First-principles data

Si (Pm-3m), started as Pm-3m; r2SCAN+rVV10; calculated band gap 0.00 eV [experimental value: Si (diamond cubic, Fd-3m): band gap = 1.12 eV (300 K, absorptance spectroscopy with Tauc analysis)]
monoclinic SnCdAg2STe3 (Cc); DFT (r2SCAN); lattice parameter a 12.43 Å; unit-cell edge length b 9.031 Å; unit-cell parameter c 8.934 Å; volumetric mass density 5.706 g/cc; mean nearest-neighbor separation 2.621 Å; lattice parameter β (conventional cell) 90.94 °
hexagonal FeZr2N (P6_3/mmc); PET-OMat-S (machine-learned potential); wavenumber of the lowest-lying optical phonon at the Brillouin zone centre (negative if imaginary) 47.23 cm⁻¹
wurtzite-derived Mg2PN3, uniaxial strain ε = +0.75% along [001]; DFT-LDA; calculated band gap 3.75 eV [experimental value: unstrained Mg2PN3 (Cmc21): optical gap = 5.0 eV (at an unstated temperature, by diffuse reflectance spectroscopy)]
Fe3GaC2 (P63/mmc); DFT (r2SCAN); volumetric mass density 7.326 g/cc; mean nearest-neighbor separation 2.024 Å; lattice parameter a 2.885 Å; unit-cell parameter c 16.43 Å; average distance from the Fe site to the atoms in its nearest-neighbour shell 1.970 Å
orthorhombic PdNSe2F6 (Cmmm); rev-vdW-DF2; volume per atom 15.8 Å3/atom
monoclinic Sn3Rh7 (C2/m); DFT (r2SCAN); near-Fermi-level density of states (DOS, window half-width ≈ 0.2 eV) 0.593 states/eV per atom
trigonal Sn3VS2Se6 (P3m1); N12; magnetic moment 0.09 μB/atom